DFT results

[GGA-PBEsol] TaZrC (No. 157): N(E) within ~0.2 eV of EF = 0.690 states/eV per atom, G_VRH = 98.58 GPa, modulus of elasticity (Hill average) = 256.4 GPa, elastic tensor component C11 = 351.9 GPa, elastic tensor component C12 = 148.1 GPa, elastic tensor component C13 = 146.2 GPa
[r²SCAN+SOC] L12 VNi₃ (No. 221): N(E) within ~0.2 eV of EF = 1.024 states/eV per atom, maximum local spin moment = 1.134 μB, largest magnitude of the atomic orbital moment μL = 0.015 μB
[rVV10] Zr₂SnSe₃Te₃ (No. 156), on the lattice of Zr2TiSe3Te3: N(E) within ~0.2 eV of EF = 0.418 states/eV per atom
[HSE] tetragonal diiron boride, at 16 GPa: N(E) within ~0.2 eV of EF = 0.227 states/eV per atom, spin polarisation in the vicinity of the Fermi level = -7.74 %, maximum local spin moment = 2.744 μB [expt.: Fe2B (tetragonal CuAl2-type, I4/mcm) at ambient pressure: ordered moment = 1.9 μB (for Fe)]
[rVV10] 1T-vanadium disulfide, +2.4% uniaxial strain along [11-20], other dimensions held: N(E) within ~0.2 eV of EF = 0.519 states/eV per atom, mean Fermi velocity ⟨vF⟩ = 2.772 10⁵ m/s, spin polarisation in the vicinity of the Fermi level = 5.62 %, maximum local spin moment = 0.699 μB, elastic strain energy = 3.917 meV atom⁻¹, applied uniaxial stress (σ > 0 for tension) = 2.962 GPa
[GGA-PBEsol] W₃Mn (No. 65): N(E) within ~0.2 eV of EF = 0.661 states/eV per atom, mean Fermi velocity ⟨vF⟩ = 4.766 10⁵ m/s, spin polarisation in the vicinity of the Fermi level = 30.43 %, G_VRH = 131.6 GPa, modulus of elasticity (Hill average) = 343.6 GPa, maximum local spin moment = 1.667 μB
[HSE] AuGe2 (C2/c): N(E) within ~0.2 eV of EF = 0.335 states/eV per atom
[HSE] Sr2PdAg (R3m): N(E) within ~0.2 eV of EF = 0.528 states/eV per atom, mean Fermi velocity ⟨vF⟩ = 5.587 10⁵ m/s, G_VRH = 8.18 GPa, modulus of elasticity (Hill average) = 21.91 GPa, elastic tensor component C11 = 51.79 GPa, elastic tensor component C12 = 34.94 GPa
[r²SCAN] CaAuAgGe₂ (No. 119): N(E) within ~0.2 eV of EF = 0.277 states/eV per atom
[r²SCAN+rVV10] Ti2S3Te (P3m1): N(E) within ~0.2 eV of EF = 0.329 states/eV per atom
[GGA-PBEsol] Mo₃Rh₂Pt (No. 123): N(E) within ~0.2 eV of EF = 0.607 states/eV per atom, G_VRH = 164.9 GPa, modulus of elasticity (Hill average) = 418.1 GPa, elastic tensor component C11 = 609.0 GPa, elastic tensor component C12 = 85.21 GPa, elastic tensor component C13 = 204.7 GPa
[LDA (VWN)] MoPt (Pmma), +1% uniaxial strain along [001]: N(E) within ~0.2 eV of EF = 0.739 states/eV per atom, mean Fermi velocity ⟨vF⟩ = 3.709 10⁵ m/s